DFT results

We ran r²SCAN on La3MgAlS7 (space group P63) and found that its mean Bader charge (La) is 1.97 e, its mean Bader charge (Mg) is 1.69 e, its mean Bader charge (Al) is 2.35 e and its mean Bader charge (S) is -1.42 e.

We ran r²SCAN on the 99Ru Mössbauer parameters of rhombohedral La3Ni7Ru2 (space group R-3m) and found that its isomer shift against Ru metal (Ru) is -0.18 mm/s, its quadrupole coupling (Ru) is -0.19 mm/s, its field gradient Vzz (Ru) is -2.43 ×10²¹ V/m² and its field gradient's asymmetry (Ru) is 0.00.

When triclinic Sc(NH3)2Cl3 (space group P-1) is calculated with r2SCAN+rVV10, the hole mass (at 4° from [1−11]) is 4.2 m_e and the hole mass (at 15° from [011]) is 19 m_e.

We ran r²SCAN on monoclinic Ca2Mg3Cu4 (space group C2/m) and found that its electrons per atom (filled shells, Cu 3d) is 9.9 and its band centre from the Fermi level (filled shells, Cu 3d) is -3.12 eV.

We ran r²SCAN on hexagonal ErPt2Sn (space group P63/mmc) and found that its bulk modulus is 147 GPa.

When orthorhombic ZrTa14W (space group Cmmm) is calculated with r²SCAN, the mean Bader charge (Zr) is 0.96 e, the mean Bader charge (Ta) is 0.01 e and the mean Bader charge (W) is -1.06 e.

When orthorhombic RbNpO2(CO3) (space group Pmn21) is calculated with r²SCAN, the effective density of valence states at 300 K is 5.1e+20 per cm³, the distance to the next valence band of its spin is 0.00 eV and the distance to the valence top of the other spin is 1.75 eV.

When Sc3V3Ru10B4 (space group Amm2) is calculated with r²SCAN, the mean Bader charge (Sc) is 1.58 e, the mean Bader charge (V) is 1.14 e, the mean Bader charge (Ru) is -0.69 e and the mean Bader charge (B) is -0.31 e.

When PbCu2MnCl6 (space group R-3) is calculated with HSE06, the calculated least direct gap is 3.71 eV and the calculated band gap with spin-orbit coupling is 3.12 eV.

We ran r²SCAN on cubic Zr6AuGa (space group Pm-3) and found that its field gradient Vzz (Zr) is 12.3 ×10²¹ V/m², its field gradient's asymmetry (Zr) is 0.39, its quadrupole coupling size (Zr) is 52.4 MHz, its highest NQR line (Zr) is 15.3 MHz, its field gradient Vzz (Au) is 0.00 ×10²¹ V/m² and its field gradient Vzz (Ga) is 0.00 ×10²¹ V/m².

We ran r²SCAN on Sr(PF6)Cl (space group R3m) and found that its nearest neighbours (P–F) is 1.61 Å, its nearest neighbours (Sr–F) is 2.56 Å and its nearest neighbours (Sr–Cl) is 2.98 Å.

We ran r²SCAN on orthorhombic NaPaOS2 (space group Cmcm) and found that its electron mass (along c) is 3.9 m_e, its electron mass (along b) is 9.1 m_e and its electron mass (along a) is 9.7 m_e.

We ran r2SCAN+rVV10 on RbAgCuBr6 (space group Cm) and found that its net magnetic moment is 0.00 μB/atom.

When monoclinic Tl2MnCl5 (space group Cm) is calculated with r2SCAN+U+rVV10, the formation energy is -1.21 eV/atom.

We ran r²SCAN on hexagonal Y3AgCd3Ga2 (space group P-62m) and found that its formation energy is -0.56 eV/atom.

In experiments on Li2PdO3 (C2/m), the band gap is 2.29 eV (UV-vis diffuse reflectance). We ran HSE06 on monoclinic Li2PdO3 (space group C2/m) and found that its calculated least direct gap is 3.39 eV and its calculated band gap with spin-orbit coupling is 3.20 eV.